DFT results

Task: estimate the r2SCAN+rVV10 result for HgNbO5Tl3 (Cm, #8).
Answer: E_f -1.4 eV per atom

Task: estimate the DFT-r2SCAN result for Cs2GdO4Tl (P21, #4).
Answer: ρ 6.24 g cm⁻³, E_hull (compound itself excluded from the hull) 64 meV per atom and E_coh per atom 4.25 eV per atom

Q: What does r2SCAN+rVV10 give for Se2Te (R-3m, #166)?
A: The cell volume per atom is 28 Å³ per atom.

Q: What does DFT-r2SCAN give for N3TaV (Pnma, #62)?
A: The total magnetic moment per atom is 0.0 μB per atom.

Q: What does r2SCAN+rVV10 give for tetragonal InTe?
A: The shear modulus is 15.5 GPa and the Young's modulus (Y) is 39 GPa.

Task: estimate the HSEsol result for vacancy-ordered double perovskite Cl6PdRb2.
Answer: cell volume per atom 27 Å³ per atom
In the lab, it shows a volume of 27.69 Å³/atom (diffraction).

Task: estimate the HSE06+D3 result for ClOY (Pmmn, #59).
Answer: total magnetic moment per atom 0.0 μB per atom

Q: What does DFT-r2SCAN give for CaPb2PtSr4 (Fmmm, #69)?
A: The largest site-resolved magnetic moment is 0.02 μB, the magnetization is 0.02 T, the modulus of the electron spin polarization P(E_F) is 33 % and the energy advantage of parallel spin alignment over the best alternative arrangement is 5 meV per magnetic atom.